Formula  Symmetry  Case  experiment  Functional  Remark  Result
ReAlGe  I4mm  -  -  r²SCAN  -  net spin moment 0.00 μB per atom
Al2Si5P3  I-4m2  -  -  PBEsol, quasi-harmonic to first order  -  mean linear thermal expansivity at 300 K calculated with the PBEsol functional 2.6 ×10⁻⁶ K⁻¹; average α_L (PBEsol, 300–1000 K) 3.8 ×10⁻⁶ K⁻¹; Grüneisen γ (PBEsol, 300 K) 0.38; (∂P/∂T)_V at 300 K from PBEsol 0.67 MPa/K
ilmenite-type zinc metasilicate  R-3  -  ZnSiO3 (phase not stated): formation enthalpy = -1260 kJ/mol (298 K)  r²SCAN  -  enthalpy of formation -2.38 eV atom⁻¹
PbBi2Po2  P-3m1  -  -  r²SCAN+rVV10  -  atomic volume 36.1 Å³/atom
NbGeSb  P4/nmm  wavelength: 633, thickness: 10  -  r²SCAN  -  CIELAB chroma 3; solar-weighted absorptance of a planar surface 51 %; visible light transmittance of a 10 nm thick film 18 %; width of the photon-energy interval showing hyperbolic behaviour 0.00 eV
ZrSnO4  P2/c  -  -  HSE06  -  calculated band gap 5.30 eV
Ca2As  I4/mmm  -  -  r²SCAN  -  atomic volume 27.3 Å³/atom
NbOBr2  P-1  -  -  an independent-particle absorption spectrum (r²SCAN, shifted to HSE06's gap)  -  high-frequency dielectric constant ε_∞ in the independent-particle approximation 5.73; independent-particle birefringence Δn in the long-wavelength limit 0.414; independent-particle refractive index in the long-wavelength limit 2.39; calculated energy of the absorption threshold above the fundamental gap 0.32 eV
K5SbS4Cl2  Amm2  -  -  r²SCAN+rVV10  -  atomic volume 31.8 Å³/atom
Li2MgPdO3  Pmmn  temperature: 300, mass of: Pd, mass: 24.3  -  Boltzmann equation in r²SCAN, with Pd's mass set to 24.3  -  average lattice thermal conductivity at 300 K (BTE, r2SCAN) with the atomic mass of one element changed 14.27 W m-1 K-1; phonon thermal conductivity κ_ph in the highest-κ direction at 300 K, from the Boltzmann equation with r2SCAN and a modified mass for one element 26.52 W m-1 K-1; κ_lat along the lowest-conductivity axis (T = 300 K, BTE, r²SCAN, mass of one atomic species changed) 6.15 W m-1 K-1; lattice thermal conductivity anisotropy κ_max/κ_min at 300 K with one element's mass changed (BTE, r2SCAN) 4.31; isotopically pure average lattice thermal conductivity at 300 K (r2SCAN, BTE, one element's mass changed) 14.66 W m-1 K-1; mean phonon Γ/ω at 300 K (r2SCAN BTE, atomic mass of one species altered) 1.6 %
Hg2AuNbF6  P-31m  -  -  r²SCAN+rVV10  -  calculated band gap 0.00 eV
SbOF (antimony(III) oxide fluoride)  P21  -  -  r²SCAN+rVV10  -  density 5.31 g/cc; cohesion energy 4.07 eV atom⁻¹
Hf3C2As  P63/mmc  -  -  PBEsol  -  enthalpy of formation -1.04 eV atom⁻¹
ordered Cd0.5Zn0.5Se  R3m  -  -  r²SCAN+rVV10 with independent particles and r²SCAN+rVV10's gap, where absorption reaches 1 per μm  -  photon energy at which the absorption coefficient reaches 1 μm⁻¹ 1.30 eV
Mo2Si3  I4/mmm  -  -  r²SCAN+rVV10, from the optical spectrum  -  plasma frequency of the Drude term 5.12 eV
Suzuki-type Li6MgBr8  Fm-3m  -  -  r²SCAN  -  enthalpy of formation -1.73 eV atom⁻¹
BeZn2P2  I-42d  -  -  HSE06  -  enthalpy of formation -0.23 eV atom⁻¹
BN (boron nitride)  Imm2  -  BN (hexagonal, AA' stacking, P63/mmc): highest zone-centre phonon = 1367 cm⁻¹ (infrared spectroscopy)  r²SCAN+D4  without LO-TO splitting  highest phonon wavenumber at q = 0 (without LO–TO splitting) 1390 cm-1
Fe2P-type Pd2Ge  -  -  -  r²SCAN  -  width of the photon-energy interval showing hyperbolic behaviour 0.00 eV; CIELAB chroma 5; CIELAB lightness 81; CIELAB a* -5; colour coordinate b* 3; minimum plasma energy over polarizations 4.55 eV
CsS2O4  P21/c  -  -  r²SCAN  -  density 3.03 g/cc; decomposition energy ΔE_d (compound minus competing phases) 35 meV per atom; cohesion energy 4.06 eV atom⁻¹
Na32PdO15  Im-3m  -  -  r²SCAN  -  atomic volume 14.5 Å³/atom
NaSnSb  P63mc  -  -  HSE06  -  calculated band gap 0.28 eV
LiCaLaSe3  Imm2  -  -  r²SCAN+rVV10  -  calculated band gap 2.15 eV
RbK2Au3Sb2  R-3m  -  -  r²SCAN+rVV10  -  density 6.88 g/cc; decomposition energy ΔE_d (compound minus competing phases) -13 meV per atom; cohesion energy 2.98 eV atom⁻¹